DFT results

LaCu2P2 in P4/nmm by PBEsol => frequency of the lowest Γ-point optical mode (negative values denote imaginary frequencies) 57.73 cm^-1
(1 1 0) V2Pd3 surface in I4/mmm, no. 139, 7.6 Å film by r2SCAN+D3(BJ)-ATM (remark: doubtful: it includes the strain energy of another functional's geometry) => surface energy γ 2.3 J/m2
Cu5Al4 in I4/mmm, (110) surface, 5.6 Å film by r2SCAN => mean nearest-neighbour distance 2.513 Å, geometric slab thickness excluding atomic radii 3.550 Å, minimum interatomic distance 2.504 Å
(11-20) CaLaRh4In2 surface in P-6m2, no. 187, 4.5 Å film by HSE06 => electronic DOS in a window of about ±0.2 eV centered on the Fermi energy 0.485 states/eV per atom
Ba2AuP, (110)-oriented film, about 8 Å thick (on the ordered crystal's own axes) by TASK => electron affinity χ 1.4 eV
HfZrS2Te2, neutral Te vacancy (next to 2 Hf and 1 Zr) in a sheet, 36-atom cell by AM05 => theoretical largest gap near EF 0.362 eV, theoretical E_LUMO − E_HOMO 0.000 eV
(10-10) beta-triberyllium dinitride surface, 9.8 Å film by N12-SX => theoretical direct band gap 4.095 eV [measured: Be3N2 (Ia-3): band gap 3.8 eV (film, ellipsometry)]
(1 1 0) K3NbO2S2 surface in Fmm2, no. 42, 17.2 Å film by PBEsol => electron affinity χ 2.5 eV